DFT results

HSE06 gives hexagonal CdPbSSe (P6̄m2) (at p = 3 GPa) (remark: doubtful: the step to a band edge, which was taken from another method's bands, may not hold here) a theoretical energy gap of 0.0 eV.
r2SCANh gives In6Se7 (P21/m) (+0.8% biaxial strain in the (001) plane) (remark: doubtful) a theoretical energy gap of 0.7 eV. As measured, unstrained In6Se7 (P21/m) has a band gap of 0.77 eV (20 K, microtransmittance).
PBE gives LiNbO3-type zinc metatitanate (R3c) a theoretical energy gap of 2.9 eV. Experiment gives ZnTiO3 (R-3) a band gap of 3.1 eV.
r2SCANh gives tetragonal ordered Sn₀.₅Si₀.₅O₂ (P4̄2₁m) a theoretical energy gap of 3.4 eV.
PBE gives hexagonal Nb₃Te₄ (P6₃/m) (biaxially strained by +0.5% in the (0001) plane) a theoretical energy gap of 0.0 eV. As measured, unstrained Nb3Te4 (Nb3Te4 type, P63/m) has a band gap of 0 eV (a metal, no gap).
rSCAN predicts that monoclinic HfGe₂Si₃N₈ (C2) has a theoretical energy gap of 2.4 eV.
HSE06 gives rhombohedral InScGa₂O₆ (R3) (ε_biax = -3% in the (0001) plane, all other strains zero) a theoretical energy gap of 5.1 eV.
HSE06@PBE gives cubic GaCsO₂ (Fd3̄m) (at p = 15 GPa) a theoretical energy gap of 6.0 eV.